DFT results

Q: What does PET-OMat-S (machine-learned potential) give for CHf$_2$N$_4$Zr$_3$ (I4mm, #107)?
A: The elastic tensor component C$_{44}$ is 118.7 GPa, the VRH Poisson's ratio is 0.246, the longitudinal sound velocity v$_l$ (polycrystalline) is 6.695 km/s, the isotropic aggregate V$_S$ is 3.884 km/s and the Debye temperature Θ$_D$ from the average sound velocity is 558.5 K.

Q: What does r2SCAN give for Ge$_2$N$_8$Si$_3$Sn (Pm, #6) (at 5 GPa)?
A: The electron effective mass m* is 0.38 m_0.

Q: What does LDA (VWN) give for BiCl$_2$CuTe (Cmcm, #63)?
A: The electron effective mass m* is 0.35 m_0.

Experimentally, BN (hexagonal (h-BN), P63/mmc) has a smallest direct gap of 6.45 eV (film, doped, 300 K, photocurrent excitation spectroscopy).
Q: What does HSE06@PBE give for hexagonal BN?
A: The theoretical minimum vertical band gap is 4.843 eV.

Experiment gives CdS (F-43m) a highest zone-centre phonon of 246 cm⁻¹ (film, 4.1 nm, 100 K, in situ resonant Raman).
Q: What does optB88-vdW give for wurtzite CdS (remark: without LO-TO splitting)?
A: The ω$_{max}$(Γ) is 290 1/cm.

Task: estimate the optB88-vdW result for AgBiCl$_4$ (C2/m, #12).
Answer: lowest zone-center optical phonon frequency (negative if imaginary) 21.98 1/cm

Task: estimate the PBE+D3(BJ) result for LiInO2 (P4/nmm).
Answer: elastic tensor component C$_{44}$ 31.53 GPa

As measured, PbS (Fm-3m) has a bulk modulus of 51 GPa (alpha, rock salt (B1), angle-dispersive powder XRD in DAC).
Q: What does PBE give for galena (PbS) (Fm$\bar{3}$m, #225)?
A: The K$_0$ is 53 GPa.

Q: What does rev-vdW-DF2 give for O$_6$Si$_2$Sn (C2, #5)?
A: The volume is 14 Å3/atom.

Q: What does PBEsol give for AgCsF$_3$ perovskite (I4/mcm, #140) (+4.5% biaxial strain in (001), no Poisson relaxation)?
A: The electronic density of states near the Fermi level (within about 0.2 eV) is 0.210 states/eV per atom.

Q: What does MACE-MPA-0 (machine-learned potential) give for TaNbMo3Mn (R3m)?
A: The volume is 16 Å3/atom.

Q: What does PBE give for AlIn$_2$N$_6$Sc$_3$ (C2/m, #12) (biaxially strained by +1.5% in the (001) plane)?
A: The volume is 12 Å3/atom.

Task: estimate the PBE result for ZrC (Fm-3m) (on the lattice of TiC).
Answer: electronic density of states near the Fermi level (within about 0.2 eV) 0.125 states/eV per atom

Q: What does MACE-MPA-0 (machine-learned potential) give for BAl2AsSb2 (Cm)?
A: The Debye temperature Θ$_D$ from the average sound velocity is 289.0 K.

Q: What does r2SCAN give for GeO$_6$SiTi (P2, #3) (biaxially strained by -3% in the (001) plane)?
A: The longest Si–neighbour distance in the first coordination sphere is 1.614 Å and the relative change in the (001) interplanar spacing is 3.456 %.

Q: What does PET-OMat-S (machine-learned potential) give for KScTi2O6 (P4/mmm)?
A: The lowest zone-center optical phonon frequency (negative if imaginary) is -252.9 1/cm.

Measurements on CaS (Fm-3m) at ambient pressure find a volume of 23.03 Å³/atom (diffraction).
Q: What does PBE+D3(BJ) give for rock-salt CaS (at 3 GPa)?
A: The volume is 21 Å3/atom.

Q: What does MACE-MPA-0 (machine-learned potential) give for cubic Rb$_2$S (remark: without LO-TO splitting)?
A: The ω$_{max}$(Γ) is 131 1/cm.

Task: estimate the rSCAN result for Co$_3$CrNb$_2$ (P6$_3$/mmc, #194).
Answer: electronic density of states near the Fermi level (within about 0.4 eV) 1.143 states/eV per atom

Task: estimate the PBEsol0 result for Al$_2$AsInSb$_2$ (P3m1, #156).
Answer: theoretical minimum vertical band gap 1.591 eV

Q: What does PBEsol give for In2AlAs3 (P3m1)?
A: The theoretical minimum vertical band gap is 0.158 eV.

Task: estimate the HSE06@PBE result for a sheet of LiBr (+1.6% biaxial strain in its plane).
Answer: ionization potential (IP) 8.1 eV

When TiO2 (phase not stated) at ambient pressure is measured, the band gap is 3.1 eV (approximate).
Q: What does MS2 give for TiO2 (Fd-3m) (at 4.5 GPa)?
A: The theoretical band gap is 3.9 eV.

Task: estimate the PET-OMat-S (machine-learned potential) result for As$_4$BIn$_3$ (Pm, #6).
Answer: K$_0$ 55 GPa

Q: What does PBE give for Cu$_2$InO$_4$Sc (P312, #149)?
A: The E$_{form}$ is -1.7 eV/atom.

Measurements on BrNa (Fm-3m) find a volume of 26.64 Å³/atom (diffraction).
Task: estimate the PET-MAD-S 1.6 (machine-learned potential) result for B1 BrNa.
Answer: volume 26 Å3/atom

Task: estimate the GFN1-xTB (tight binding) result for GaAlAsP (Pm) (-4.5% uniaxial strain along [010]).
Answer: volume 22 Å3/atom

Task: estimate the HSE06@PBE result for ordered ZnS$_{0.625}$Se$_{0.375}$ (P3m1, #156).
Answer: theoretical band gap 2.6 eV

Experiment gives unstrained TeZn (F-43m) a band gap of 2.39 eV (2 K).
Task: estimate the r²SCANh result for TeZn (P6$_3$mc, #186) (-1% uniaxial deformation along [0001]).
Answer: theoretical minimum vertical band gap 2.563 eV

Q: What does PBEsol give for NbVO5 (Cm) (+3% biaxial strain in the (001) plane)?
A: The volume is 13 Å3/atom.

Task: estimate the TPSS result for GeSi5 (I-4m2) (at 1 GPa).
Answer: volume 21 Å3/atom

Q: What does r2SCAN give for a sheet of ZrPtSe2Te2 (+1.5% biaxial strain in its plane)?
A: The theoretical band gap is 0.5 eV.